BP [P-6m2]
functional: r²SCAN+rVV10
volume: 16.3 Å³/atom
measured: BP (F-43m): volume 11.68 Å³/atom (diffraction)

SnNiCuAg [#216]
functional: DFT (PBEsol)
electronic DOS in a window of about ±0.2 eV centered on the Fermi energy: 0.392 states/eV per atom
Fermi velocity averaged over the Fermi surface: 8.426 10⁵ m/s

TiGe<sub>2</sub>O<sub>6</sub> [#21]
functional: DFT (PBE)
volumetric mass density: 2.946 g/cm^3
mean nearest-neighbour (NN) spacing: 1.761 Å
cell length a: 5.454 Å
b: 9.810 Å
cell parameter along the c axis: 6.091 Å
mean distance between the titanium site and the 4 closest atoms: 1.811 Å

Ga<sub>2</sub>InSb<sub>3</sub> [#8], Cm ordering, 50% unlike pairs
functional: SevenNet-0 (machine-learned potential)
heat of formation: -0.13 eV per atom